| crystal | symmetry | system | method | remark | result | expt. |
|---|---|---|---|---|---|---|
| As₂OS₂ | #1 | - | rVV10 | without LO-TO splitting | highest zone-center phonon frequency 659 cm⁻¹ | - |
| Pb₃InZr₅ | #193 | Mo-on-Zr substitution (MoZr) (7-fold site), 1-in-20 replacement | DFT (LDA) | doubtful: it includes the strain energy of another functional's geometry | substitution energy 2.0 eV | - |
| Sb₄As₂S₃ | #12 | - | HLE17 | - | calculated band gap 0.0 eV | - |
| Au₄GeSb₃ | #221 | neutral Sb on the Ge site (SbGe), 32-atom supercell | DFT-PBEsol | - | density of states within about 0.4 eV of the Fermi level 0.446 states/eV per atom | - |
| Ni₂Pd₂Pt₄Fe₂CoMn | #6 | - | DFT (LDA) | doubtful: it includes the strain energy of another functional's geometry | formation energy 0.0 eV per atom | - |
| Ni₄Sc₃Ge₄ | #71 | As-on-Ge substitution (AsGe) (9-fold site), 1-in-12 replacement | OFR2 | - | density of states within about 0.4 eV of the Fermi level 0.524 states/eV per atom | - |
| Rh₂MoZr₃ | #123 | neutral missing Mo atom (VMo), 24-atom simulation cell, with respect to the elemental phases | DFT (r2SCAN) | - | formation energy 1.5 eV | - |
| Ag₂Pd(001) surface | #139 | 11.8 Å thick layer | DFT (LDA) | - | density of states within about 0.2 eV of the Fermi level 0.360 states/eV per atom | - |
| Pd3Au3Cu2 | Immm | (100) surface, 9.8 Å film | hybrid DFT (HSE06) | doubtful: it includes the strain energy of another functional's geometry | surface energy 1.4 J/m² | - |
| PbMnTeO₆ | #149 | - | WC | not the ground state | largest spin moment on one atom 2.614 μB | - |
| BiAuSr₂ | - | film, in (110) orientation,, ca. 8 Å thick, outermost bismuth exchanged for arsenic | DFT-PBEsol | - | ionization potential 3.0 eV | - |
| AgY₄(101) surface | #139 | 3.5 Å thick layer | DFT (r2SCAN) | - | work function 3.0 eV | - |
| β1-Ni₃Si | - | - | MS-B86bl | - | density of states within about 0.4 eV of the Fermi level 0.586 states/eV per atom | - |
| Ag4Br3I | I-42m | neutral I vacancy, 32-atom cell | DFT (r2SCAN) | doubtful: the moment doesn't fit the electron count, so bands are partly filled on this k-mesh | calculated widest gap near the Fermi level 0.951 eV; calculated gap between filled and empty levels 0.000 eV | undoped AgBr0.75I0.25 (alloy, Fm-3m): band gap = 2.45 eV (4.2 K, analysis of the indirect optical absorption edge) |
| Sc2Mn2Ga2C | C2/m | (100) surface, 4.3 Å film | hybrid DFT (HSE06) | - | net magnetic moment 1.1 μB per atom | - |
| Ni₄ScMg₃(110) surface | #123 | 6.5 Å thick layer | GAM | - | density of states within about 0.2 eV of the Fermi level 0.612 states/eV per atom | - |
| Sr4LiAg3Te4F4 | I-42m | - | hybrid DFT (HSE06) | - | calculated band gap 2.5 eV | - |
| RbSb | #14 | S-on-Sb substitution (SSb) (8-fold site), 1-in-16 replacement | DFT (r2SCAN) | - | substitution energy -0.5 eV | - |
| CrTa₂B₆ | #191 | Al-on-B substitution (AlB) (site 1 of 2), 1-in-24 replacement | BEEF-vdW | - | density of states within about 0.4 eV of the Fermi level 0.357 states/eV per atom; spin polarisation near the Fermi level 20.81 %; net spin moment of the cell 8.789 μB; largest spin moment on one atom 2.201 μB | - |
| Al₉PtMoW | #149 | Zn-on-Al substitution (ZnAl) (site 4 of 4), 1-in-27 replacement | DFT-PBEsol | - | substitution energy 0.2 eV | - |
| Al₄Ag₈Y | #12 | In-on-Al substitution (InAl), 1-in-8 replacement | PET-OMat-S (machine-learned potential) | - | substitution energy 0.6 eV | - |
| Nb₄VO₁₂ | #1 | Hf-on-Nb substitution (Hf_{Nb}) (site 2 of 4), 1-in-8 replacement | DFT-PBEsol | doubtful: two programs disagree under PBEsol | substitution energy -1.8 eV | - |
| Cu₂SrO₂ | #141 | Cd-on-Cu substitution (CdCu), 12.5% Cd doping | DFT (r2SCAN) | doubtful: the cells may differ in a second way, such as a distortion that only some of them made, so their differences needn't come from the stated change | mean distance from the doped site to its 2 nearest neighbours 2.276 Å | - |
| Zn₂Ni₆Ge(101̄0) surface | #189 | 11.7 Å thick layer | hybrid DFT (HSE06) | - | work function 4.6 eV | - |
| Ga₄BP₅ | #119 | Ge-on-P substitution (GeP) (site 2 of 3), 1-in-25 replacement | hybrid DFT (HSE06) | - | calculated widest gap near the Fermi level 1.081 eV; calculated gap between filled and empty levels 0.000 eV | - |
| VMo3Ga2C2 | P3m1 | neutral Mo vacancy (site 2 of 3), 32-atom cell, from the pure elements | hybrid DFT (HSE06) | doubtful: it includes the strain energy of another functional's geometry | formation energy 1.0 eV | - |
| SnRhZrLi | #216 | - | optB88-vdW | - | calculated band gap 1.3 eV | - |
| MgP₂ | #64 | Pb-on-P substitution (PbP) (3-fold site), 1-in-48 replacement | hybrid DFT (HSE06) | - | substitution energy 2.3 eV | - |
| Mg₂HgBe₃Te₆ | #8 | - | HSEsol | - | hole mass (harmonic mean over directions) 0.419 m_e | - |
| PdSrSb | - | film, in (112̄0) orientation,, slab thickness of about 9 Å, surface indexed in the ordered cell | BLYP | - | density of states within about 0.2 eV of the Fermi level 0.705 states/eV per atom | - |
| NiSrGe₃ | #107 | neutral missing Ge atom (VGe) (6-fold site), 25-atom simulation cell, with respect to the elemental phases | MACE-MPA-0 (machine-learned potential) | - | formation energy 1.1 eV | - |
| IrMoV₁₄ | #123 | - | HISS | - | density of states within about 0.4 eV of the Fermi level 1.044 states/eV per atom | - |